Calculated properties

With SevenNet-l3i5+D3(BJ) (machine-learned potential), we obtain for CdHgSe2 (space group P-4m2) (-0.5% biaxial strain in the (001) plane) (remark: without LO-TO splitting) a highest zone-center phonon of 182 cm-1.
Calculations on ZnCu (space group #166) with PBEsol yield a formation energy of -0.07 eV/atom. In experiments on ZnCu (Pm-3m), the formation enthalpy is -23 kJ/mol.
Calculations on MoW (space group #12) (+1% uniaxial strain along [010]) with EAM (force field) yield an energy relative to the unstrained cell of 1.760 meV/atom and a uniaxial stress, positive in tension of 3.571 GPa.
Calculations on Ge$_{11}$Si (space group #156) with GFN1-xTB (tight binding) yield a bulk modulus of 69 GPa.
Calculations on Al$_{4}$In$_{3}$P$_{3}$As$_{4}$ (space group #160) (at 1.5 GPa) with PBEsol yield a volume of 23.5 Å³/atom.
With LDA, we obtain for PbSnSeTe (space group #123) (+1.5% uniaxial strain along [001]) a volume of 29.3 Å³/atom.
Calculations on Pt2Mo-type Ni$_{2}$V (+1.5% uniaxial strain along [100]) with LDA yield a density of states within about 0.2 eV of the Fermi level of 0.870 states/eV per atom and a mean Fermi velocity of 3.380 10⁵ m/s.
Calculations on Ni2GaAs (space group Pmn21) (+1% uniaxial strain along [010]) with PBE yield a volume of 13.9 Å³/atom.
With PBE, we obtain for WTaSi4 (space group Pmma) a volume of 14.5 Å³/atom.
Calculations on rhombohedral BiAlO3 (space group R3c) with HSE06+D3(BJ) yield a calculated smallest direct gap of 4.283 eV.
With bond-order (force field), we obtain for ZnCdTe2 (space group R3m) an energy relative to the P-4m2 structure of 11.37 meV/atom.
With SevenNet-l3i5 (machine-learned potential), we obtain for zinc telluride (space group #186) (started as P63mc (form 2)) a formation energy of -0.48 eV/atom. In experiments on ZnTe (F-43m), the formation enthalpy is -119.2 kJ/mol (experimental value from handbooks).
With PBE, we obtain for lutetium tantalate (space group #115) a hole mass (harmonic mean over directions) of 1.467 m_e.
With PBE0, we obtain for SnHfS$_{2}$Se$_{2}$ (space group #156) (-3.6% biaxial strain in the (0001) plane) a calculated smallest direct gap of 2.450 eV.
With r2SCAN, we obtain for InAgAsCl (space group #156) (-2% biaxial strain in the (0001) plane) (remark: without LO-TO splitting) a highest zone-center phonon of 244 cm-1.
With HSE06, we obtain for ZrPb$_{2}$GeO$_{6}$ (space group #38) (-3.6% biaxial strain in the (100) plane, other dimensions held) a calculated smallest direct gap of 3.618 eV.
Calculations on TaW (space group Cmmm) (+1.2% biaxial strain in the (001) plane) with LAK yield a volume of 17.8 Å³/atom.
With PBEsol, we obtain for WSnS$_{5}$ (space group #5) (+3% shear strain between [010] and [100]) (remark: doubtful: the cells may differ in a second way, such as a distortion that only some of them made, so their differences needn't come from the stated change) a hole mass (harmonic mean over directions) of 0.831 m_e, an energy relative to the unstrained cell of -0.861 meV/atom and a shear stress of -0.048 GPa.
Calculations on InZr$_{2}$C MAX phase (-1.5% biaxial strain in the (0001) plane) with MACE-MPA-0 (machine-learned potential) yield a volume of 18.0 Å³/atom.
Calculations on willemite-II silicon nitride (space group #220) with PBE yield a calculated smallest direct gap of 4.213 eV. Measurements on Si3N4 (γ, spinel, Fd-3m) find a band gap of 5.05 eV (direct).
With PET-MAD-S 1.6 (machine-learned potential), we obtain for Pb$_{2}$F$_{2}$ClBr (space group #99) (+3% uniaxial strain along [100]) a volume of 21.7 Å³/atom.
Calculations on MoWO$_{6}$ (space group #123) (at 16 GPa) with r2SCAN yield a volume of 13.0 Å³/atom.
Calculations on ZnNi$_{2}$TiSr (space group #38) (-1% biaxial strain in the (001) plane) with optB86b-vdW yield a density of states within about 0.2 eV of the Fermi level of 0.830 states/eV per atom.
Calculations on Mo6PbS8 (space group R-3) with PBE (remark: doubtful: the average over energy may be far from the value at the Fermi level itself, and can even change the other way) yield a density of states within about 0.4 eV of the Fermi level of 0.497 states/eV per atom.